Computed values

* cubic perovskite strontium zirconate: GGA-PBEsol ν_VRH 0.257, polycrystalline P-wave velocity 7.379 km s⁻¹, polycrystalline transverse sound velocity 4.222 km s⁻¹, elastic Debye temperature θ_D 579.0 K; vs measured: SrZrO3 (Pnma): Poisson's ratio 0.25
* trigonal LiAgB2C2 in P-3m1: PET-OMat-S (machine-learned potential) (remark: without LO-TO splitting) highest Γ-point phonon frequency 1081 cm⁻¹
* Janus SnSSe in P3m1, +0.8% biaxial strain in the (0001) plane: PBEsol+D3(BJ) computed bandgap energy 0.61 eV; vs measured: SnSSe (alloy, P-3m1): band gap 1.59 eV (nanostructure, diffuse reflectance)
* HFeO2 in Cmcm, started as Cmcm: GGA-PBEsol atomic volume 8.2 A^3/atom; vs measured: volume 9.26 Å³/atom (diffraction)